beta-HgCu₂I₄ (I4̄2m), -3% uniaxial strain along [001] | DFT-LDA (remark: without LO-TO splitting) | highest zone-center phonon: 159 cm⁻¹
CsLi2P (Pmmn) | PET-OMat-S (machine-learned potential) (remark: without LO-TO splitting) | highest zone-center phonon: 452 cm⁻¹
cubic ZnAgSr₂ (Fm3̄m) | DFT-LDA (remark: without LO-TO splitting) | highest zone-center phonon: 130 cm⁻¹
trigonal Ga₂CuNiCo (P3m1) | PET-OMat-S (machine-learned potential) (remark: without LO-TO splitting) | highest zone-center phonon: 290 cm⁻¹
tetragonal SnIn₂S (I4̄2d), -1.5% biaxial strain in the (001) plane | GGA-PBEsol (remark: without LO-TO splitting) | highest zone-center phonon: 231 cm⁻¹
orthorhombic HfZn₂O₄ (Cmmm) | PBE0 (remark: without LO-TO splitting) | highest zone-center phonon: 698 cm⁻¹
cubic GaInKNaF₆ (F4̄3m), +4.5% shear strain between [001] and [110] | HSE (remark: without LO-TO splitting) | highest zone-center phonon: 531 cm⁻¹
TiMo5Ir2 (P-4m2) | MACE-MPA-0 (machine-learned potential) (remark: without LO-TO splitting) | highest zone-center phonon: 226 cm⁻¹
cubic Au₂Sr (Fd3̄m) | PET-MAD-S 1.6 (machine-learned potential) (remark: without LO-TO splitting) | highest zone-center phonon: 142 cm⁻¹
tetragonal ZnRh₂Nb (I4/mmm) | GGA-PBEsol (remark: without LO-TO splitting) | highest zone-center phonon: 218 cm⁻¹
Cd3AsClI2 (Pm) | MACE-MPA-0 (machine-learned potential) (remark: without LO-TO splitting) | highest zone-center phonon: 229 cm⁻¹
orthorhombic Cu₂AgAsSe₄ (Pmn2₁), on the lattice of AgCu2AsS4 | GGA-PBEsol (remark: without LO-TO splitting) | highest zone-center phonon: 203 cm⁻¹
Sn2Si2CGe3 (Amm2), -3% uniaxial strain along [001] | GGA-PBEsol (remark: without LO-TO splitting) | highest zone-center phonon: 519 cm⁻¹
4H-ZnS, +1% uniaxial strain along [11-20] | GGA-PBEsol (remark: without LO-TO splitting) | highest zone-center phonon: 336 cm⁻¹; vs experiment: unstrained ZnS (F-43m): highest zone-centre phonon = 277 cm⁻¹ (Raman scattering at room temperature)
orthorhombic CaPb₃Te₄ (Cmmm) | GFN1-xTB (tight binding) (remark: without LO-TO splitting) | highest zone-center phonon: 190 cm⁻¹
monoclinic V₂Cd₂O₇ (C2/m) | GGA-PBEsol (remark: without LO-TO splitting) | highest zone-center phonon: 913 cm⁻¹